Calculated properties

DFT-LDA run on rhombohedral Nb2CS2 (space group R-3m, no. 166), ultrathin sheet, 3-layer-thick film finished: density of states within about 0.2 eV of the Fermi level = 0.300 states/eV per atom
SevenNet-l3i5 (machine-learned potential) run on cubic CaPd3O4 (space group Pm-3n, no. 223), neutral missing O atom (VO), 32-atom simulation cell, with respect to the elemental phases finished: formation energy = 2.17 eV
MACE-MPA-0 (machine-learned potential) run on Mo2Se3Te (space group P3m1), neutral Mo vacancy (next to 3 Se and 3 Te), 24-atom cell, from the pure elements (remark: doubtful: it includes the strain energy of another functional's geometry) finished: formation energy = 2.78 eV
PBE+D3(BJ) run on orthorhombic MoReS4 (space group Pmma, no. 51), ultrathin sheet, 2-layer-thick film finished: density of states within about 0.2 eV of the Fermi level = 0.471 states/eV per atom
DFT (PBE) run on tetragonal SiGeC2 (space group P4/mmm, no. 123) finished: formation energy = 0.92 eV per atom
DFT (PBEsol) run on pyrite-type silicon diphosphide finished: volume = 15.4 Å³ per atom [experiment: volume 15.36 Å³/atom (diffraction)]
DFT-LDA run on monoclinic SnSi3O8 (space group C2/m, no. 12) finished: volume = 8.7 Å³ per atom
DFT-LDA run on cubic ThNi2 (space group Fd-3m, no. 227), neutral missing Th atom (VTh), thorium-rich, 24 atoms/cell (remark: doubtful: it includes the strain energy of another functional's geometry) finished: formation energy = -0.65 eV
DFT (PBE) run on orthorhombic GeSc2Se2Te2(010) slab (space group Imm2, no. 44), thickness t = 8.5 Å (remark: doubtful: it includes the strain energy of another functional's geometry) finished: surface energy = 0.24 J/m²
DFT (PBEsol) run on GeSi9 (space group R3m), Sb substituting for Ge, 1 in 4 finished: lattice constant a = 3.875 Å, mean distance from the doped site to its 4 nearest neighbours = 2.561 Å, change in volume per atom = 0.878 %
LDA+U run on tetragonal BiCuSeO(100) slab (space group P4/nmm, no. 129), thickness t = 3.9 Å (remark: doubtful: it includes the strain energy of another functional's geometry) finished: surface energy = 0.77 J/m²
DFT (PBEsol) run on orthorhombic tantalum pentoxide(010) slab (space group Cmmm, no. 65), thickness t = 13.0 Å finished: calculated smallest direct gap = 1.908 eV [experiment: bulk Ta2O5 (Amm2): band gap 4.0 eV (powder, diffuse reflectance)]
DFT (PBEsol) run on rhombohedral PbSnSeTe(11-20) slab (space group R3m, no. 160), thickness t = 6.6 Å finished: electron affinity = 4.09 eV
hybrid DFT (HSE06) run on orthorhombic SnSiO4 (space group Cmmm, no. 65) finished: calculated widest gap near the Fermi level = 4.016 eV, calculated gap between filled and empty levels = 4.016 eV
PET-OMat-S (machine-learned potential) run on rhombohedral AuAg6 (space group R-3, no. 148) finished: bulk modulus = 93 GPa
DFT-LDA run on cubic Ca4SiIBr3 (space group P-43m, no. 215) finished: hole mass (harmonic mean over directions) = 0.404 m_e, highest zone-centre vibration of the computed cell = 258.7 cm⁻¹
DFT (PBE) run on Ga2Al2Sb3As (space group R3m) finished: density = 4.617 g/cm³, mean distance to the nearest neighbour = 2.615 Å, lattice constant a = 4.335 Å, lattice constant c = 42.01 Å, mean distance from Sb to its 4 nearest neighbours = 2.670 Å, mean distance from As to its 4 nearest neighbours = 2.573 Å
HSE06+D3(BJ) run on monoclinic Sc4InN5 (space group C2/m, no. 12) finished: calculated smallest direct gap = 2.387 eV
DFT (PBE) run on orthorhombic In4GaAs5 (space group Imm2, no. 44) (remark: without LO-TO splitting) finished: highest zone-center phonon frequency = 231 cm⁻¹ [experiment: In0.8Ga0.2As (alloy, F-43m): highest zone-centre phonon 250 cm⁻¹ (far-infrared reflectivity)]
DFT (PBE) run on rhombohedral PtAu(10-10) slab (space group R-3m, no. 166), thickness t = 4.9 Å finished: density of states within about 0.2 eV of the Fermi level = 0.968 states/eV per atom
DFT (r2SCAN) run on trigonal MgCdSe2 (space group P3m1, no. 156), neutral missing Mg atom (VMg), simulation box of 36 atoms (remark: doubtful: the moment doesn't fit the electron count, so bands are partly filled on this k-mesh) finished: net spin moment of the cell = 1.55 μB, largest spin moment on one atom = 0.198 μB
PET-OMat-S (machine-learned potential) run on hexagonal manganese telluride (space group P63/mmc, no. 194) (remark: not the ground state) finished: volume = 23.3 Å³ per atom [experiment: volume 24.89 Å³/atom (diffraction)]
DFT (PBEsol) run on hexagonal WMoN2 (space group P63/mmc, no. 194) finished: density of states within about 0.4 eV of the Fermi level = 0.421 states/eV per atom
PW91 run on monoclinic TiGeSi(001) slab (space group C2/c, no. 15), thickness t = 10.8 Å finished: density of states within about 0.2 eV of the Fermi level = 0.662 states/eV per atom
GFN1-xTB (tight binding) run on trigonal SiGe7 (space group P3m1, no. 156), neutral Si-on-Ge antisite defect (SiGe) (site 7 of 7), simulation box of 32 atoms finished: calculated gap between filled and empty levels = 0.016 eV
PET-OMat-S (machine-learned potential) run on trigonal CoAl2 (space group P-3m1, no. 164) finished: lowest optical phonon at the zone centre (negative if imaginary) = 163.5 cm⁻¹
DFT (PBEsol) run on Mg2CdZnO4 (space group Cmmm), under -2% of biaxial strain in the (110) plane finished: lattice constant a = 6.101 Å, lattice constant b = 6.327 Å, lattice constant c = 4.314 Å
LAK run on orthorhombic WMoO6 (space group Pmc21, no. 26), ultrathin sheet, 2-layer-thick film (remark: doubtful) finished: ionization potential = 9.13 eV
rVV10 run on monoclinic SnHgSeTe (space group Pm, no. 6), substitutional As on the Se site (AsSe) (next to 1 Hg and 5 Sn), -1.6% equibiaxial strain parallel to (100), a {100} plane of the underlying tetragonal lattice, As doping level 12.5% finished: density of states within about 0.4 eV of the Fermi level = 0.383 states/eV per atom
DFT (r2SCAN) run on WTe2, neutral W-on-Te antisite in a sheet, 36-atom cell finished: work function = 3.99 eV
vdW-DF2 run on Ni3N (space group P6322), neutral N interstitial, 24-atom cell finished: density of states within about 0.4 eV of the Fermi level = 0.622 states/eV per atom
MACE-MPA-0 (machine-learned potential) run on tetragonal CuPt (space group P4/mmm, no. 123) finished: volume = 13.8 Å³ per atom